First-principles data

Cu3 In2 Li1 (No. 164), substitutional Ag on the Cu site (site 1 of 4), 5.56% Ag-doped
functional: PBE
lattice parameter along the a axis: 4.281 Å
c-axis length: 14.49 Å
average distance from the impurity site to the 8 nearest atoms: 2.734 Å
ΔV/V (per-atom volumes): 1.761 %

ordered Si₁.₅Ge₀.₅C (No. 4)
functional: PBEsol
lattice parameter along the a axis: 3.205 Å
lattice constant b: 5.544 Å
c-axis length: 8.971 Å
density: 3.830 g cm⁻³
average nearest-neighbor distance: 1.983 Å
angle between the a and c axes of the conventional cell: 100.2 degrees

Bi2 Ca1 Mn1 (No. 129)
functional: PBE
remark: not the ground state
lattice parameter along the a axis: 4.565 Å
c-axis length: 10.56 Å
density: 7.739 g cm⁻³
average nearest-neighbor distance: 3.067 Å
shortest interatomic distance d_min: 2.829 Å
experiment: a = 4.498, c = 11.069 Å (295 K, neutron powder diffraction)

η2-AlCu
functional: PBE
lattice parameter along the a axis: 12.10 Å
lattice constant b: 4.098 Å
c-axis length: 6.923 Å

Ge1 Hf2 O8 Si1 (No. 82), substitutional Nb on the Hf site (site 1 of 2), 1 out of 4
functional: PBEsol
lattice parameter along the a axis: 4.779 Å
c-axis length: 10.34 Å
average distance from the impurity site to the 8 nearest atoms: 2.165 Å
ΔV/V (per-atom volumes): -0.614 %

Bi1 S2 Tl1 (No. 166)
functional: PBE
lattice parameter along the a axis: 4.156 Å
c-axis length: 22.32 Å
experiment: a = 4.104, c = 21.872 Å (295 K, diffraction)

anti-CdCl2-type Cs₂O (No. 166), substitutional F on the O site, +2% equibiaxial strain parallel to (0001), F doping level 25%
functional: PBEsol
lattice parameter along the a axis: 4.207 Å
c-axis length: 26.46 Å
average distance from the impurity site to the 6 nearest atoms: 2.939 Å
ΔV/V (per-atom volumes): 30.49 %

Zn3S2Se (P21)
functional: PBEsol
lattice parameter along the a axis: 5.455 Å
lattice constant b: 5.453 Å
c-axis length: 8.610 Å

F3 La2 N3 Y2 (No. 6), substitutional Sr on the La site (next to 4 F and 3 N), 25% Sr-doped
functional: PBEsol
lattice parameter along the a axis: 6.056 Å
lattice constant b: 3.729 Å
c-axis length: 7.012 Å
average distance from the impurity site to the 7 nearest atoms: 2.604 Å
ΔV/V (per-atom volumes): 0.024 %

Al4 Ir2 Ni1 Ru1 (No. 166)
functional: PBEsol
lattice parameter along the a axis: 4.189 Å
c-axis length: 20.45 Å
density: 10.45 g cm⁻³
average nearest-neighbor distance: 2.534 Å
shortest interatomic distance d_min: 2.519 Å

Nb2CN (R-3m)
functional: LDA
lattice parameter along the a axis: 3.113 Å
c-axis length: 15.25 Å

ordered Ta₀.₅Nb₀.₅C (No. 166), substitutional Sc on the Nb site, 1 out of 7
functional: PBE
lattice parameter along the a axis: 3.173 Å
c-axis length: 15.55 Å
average distance from the impurity site to the 6 nearest atoms: 2.274 Å
ΔV/V (per-atom volumes): 0.379 %

Ta1 Te4 W1 (No. 187), substitutional Fe on the Ta site, 1 out of 4
functional: rev-vdW-DF2
remark: doubtful
lattice parameter along the a axis: 3.576 Å
c-axis length: 13.98 Å
average distance from the impurity site to the 6 nearest atoms: 2.658 Å
ΔV/V (per-atom volumes): -1.535 %

O4 Si1 Ti1 (No. 5), substitutional Hf on the Ti site, 1 out of 6
functional: PBEsol
lattice parameter along the a axis: 9.188 Å
lattice constant b: 5.200 Å
c-axis length: 9.240 Å
average distance from the impurity site to the 4 nearest atoms: 1.934 Å
ΔV/V (per-atom volumes): 1.495 %

Cd3SeTe2 (I-4m2)
functional: PBEsol
lattice parameter along the a axis: 4.492 Å
c-axis length: 18.92 Å

N3 Na1 Si2 (No. 36), substitutional Cd on the Na site, 25% Cd-doped
functional: r2SCAN
lattice parameter along the a axis: 9.494 Å
lattice constant b: 5.515 Å
c-axis length: 4.909 Å
average distance from the impurity site to the 5 nearest atoms: 2.612 Å
ΔV/V (per-atom volumes): 1.755 %

TiAs (P63/mmc)
functional: PBE
lattice parameter along the a axis: 3.651 Å
c-axis length: 12.10 Å
experiment: a = 3.64, c = 12.05 Å (B_i)

CsMnI3 (P63/mmc)
functional: PBE
lattice parameter along the a axis: 8.376 Å
c-axis length: 6.964 Å
experiment: a = 8.18, c = 6.95 Å (single crystal, X-ray diffraction)

Al2 Ga1 In5 N8 (No. 8), substitutional Ge on the In site (site 4 of 5), 10% Ge-doped
functional: r2SCAN
lattice parameter along the a axis: 22.68 Å
lattice constant b: 3.358 Å
c-axis length: 5.847 Å
average distance from the impurity site to the 4 nearest atoms: 1.937 Å
ΔV/V (per-atom volumes): -1.272 %

Ca1 Mo2 O8 Pb1 (No. 82)
functional: r2SCAN
lattice parameter along the a axis: 5.347 Å
c-axis length: 11.74 Å

4H-ZnS, substitutional In on the Zn site (site 1 of 2), 1 out of 16
functional: r2SCAN
lattice parameter along the a axis: 3.834 Å
c-axis length: 12.66 Å
average distance from the impurity site to the 4 nearest atoms: 2.593 Å
ΔV/V (per-atom volumes): 2.876 %

WMoS3Te (P-6m2), Sb substituting for S (site 1 of 3), 1 in 18
functional: PBE+D3(BJ)
lattice parameter along the a axis: 3.236 Å
c-axis length: 25.16 Å
average distance from the impurity site to the 3 nearest atoms: 2.729 Å
ΔV/V (per-atom volumes): 0.884 %

C38-type MnAlGe
functional: PBEsol
lattice parameter along the a axis: 3.847 Å
c-axis length: 5.833 Å
density: 5.944 g cm⁻³
average nearest-neighbor distance: 2.507 Å
shortest interatomic distance d_min: 2.503 Å
experiment: a = 3.914 Å, density 5.65 g/cm³ (tetragonal)

ordered Hf₀.₂₅Zr₀.₇₅O₂ (No. 121), substitutional Bi on the Zr site (site 1 of 2), 16.7% Bi-doped
functional: PBE
lattice parameter along the a axis: 5.156 Å
c-axis length: 10.68 Å
average distance from the impurity site to the 4 nearest atoms: 2.213 Å
ΔV/V (per-atom volumes): 3.150 %

Ga3Al2Sb5 (Imm2)
functional: r2SCAN
lattice parameter along the a axis: 4.357 Å
lattice constant b: 21.76 Å
c-axis length: 6.148 Å
density: 4.968 g cm⁻³
average nearest-neighbor distance: 2.660 Å
shortest interatomic distance d_min: 2.656 Å

CuPt-ordered GaP₀.₅As₀.₅
functional: PBEsol
lattice parameter along the a axis: 3.922 Å
c-axis length: 19.23 Å
density: 4.773 g cm⁻³
average nearest-neighbor distance: 2.379 Å
shortest interatomic distance d_min: 2.355 Å

ordered Ba₀.₅Sr₀.₅O (No. 123), substitutional Cs on the Ba site, 1 out of 8
functional: PBE
lattice parameter along the a axis: 3.853 Å
c-axis length: 5.448 Å
average distance from the impurity site to the 6 nearest atoms: 2.858 Å
ΔV/V (per-atom volumes): 0.817 %

γ-InSe, substitutional As on the Se site (site 1 of 2), 1 out of 14
functional: PBE+D3(BJ)
lattice parameter along the a axis: 4.064 Å
c-axis length: 24.47 Å
average distance from the impurity site to the 3 nearest atoms: 2.619 Å
ΔV/V (per-atom volumes): -0.506 %

Fe3Co2 (R-3m)
functional: PBE
lattice parameter along the a axis: 4.019 Å
c-axis length: 12.29 Å
density: 8.273 g cm⁻³
average nearest-neighbor distance: 2.446 Å
shortest interatomic distance d_min: 2.443 Å

high tridymite (SiO₂)
functional: PBEsol
lattice parameter along the a axis: 5.259 Å
c-axis length: 8.583 Å
density: 1.941 g cm⁻³
average nearest-neighbor distance: 1.610 Å
average distance between Si and its 4 nearest neighbours: 1.610 Å
experiment: a = 5.04 Å (high tridymite, possibly determined outside stability range 870-1470 C), density 2.2 g/cm³ (high tridymite, high-temperature form)

Co3 Rh1 (No. 187)
functional: PBEsol
lattice parameter along the a axis: 2.553 Å
c-axis length: 8.075 Å
density: 10.19 g cm⁻³
average nearest-neighbor distance: 2.461 Å
average distance between Co and its 12 nearest neighbours: 2.515 Å

In1 Pb1 Te2 (No. 166), substitutional Sb on the In site, 1 out of 7
functional: PBE
lattice parameter along the a axis: 4.534 Å
c-axis length: 22.59 Å
average distance from the impurity site to the 6 nearest atoms: 3.121 Å
ΔV/V (per-atom volumes): 0.867 %